In the lab, unstrained Li2CN2 (I4/mmm) shows a highest zone-centre phonon of 2035 cm⁻¹ (powder, diffuse-reflectance FTIR). Calculations on Li2CN2 (space group I4/mmm, tetragonal) (-1% biaxial strain parallel to (001)) with PBEsol (remark: without LO-TO splitting) yield a top optical phonon of 2080 cm⁻¹.
Calculations on Mg4SSe2Te (space group Aem2) with PET-OMat-S (machine-learned potential) yield a shear modulus (Hill average) of 16.04 GPa, a Young's modulus (Hill average) of 42.89 GPa, a highest zone-centre vibration of the computed cell of 315.6 cm⁻¹, an energy relative to the I-42m order of 5.193 meV/atom, a Poisson's ratio (Hill average) of 0.337 and a longitudinal speed of sound in a polycrystal of 4.571 km/s.
With HSE06, we obtain for Cu4ZnCdGe2S2Se6 (space group Cm, monoclinic) (at p = 1.5 GPa) a volume of 21.4 Å³ per atom.
With rVV10, we obtain for NiOF3 (space group C2/m) (-0.8% uniaxial strain along [010]) a volume of 12.2 Å³ per atom.
Calculations on LiCd2ScTe4 (space group I-42m, tetragonal) with r2SCAN yield an elastic constant C33 of 39.98 GPa, an elastic constant C44 of 12.88 GPa, a Poisson's ratio (Hill average) of 0.360, a longitudinal speed of sound in a polycrystal of 3.091 km/s, a transverse speed of sound in a polycrystal of 1.446 km/s and an elastic Debye temperature of 149.3 K.
As measured, C12H6N2O2S2 (P21/c) at ambient pressure has a volume of 11.47 Å³/atom (171 K, diffraction). Calculations on C12H6N2O2S2 (space group P21/c, monoclinic) (at p = 6 GPa) with rVV10 yield a volume of 9.2 Å³ per atom.
Calculations on AuTlTe2 (space group I-42d) with PBEsol yield an energy of formation of -0.05 eV per atom.
With r2SCAN+SOC, we obtain for MoReS4 (space group Pmmn, orthorhombic) a density of states within about 0.4 eV of the Fermi level of 0.409 states/eV per atom.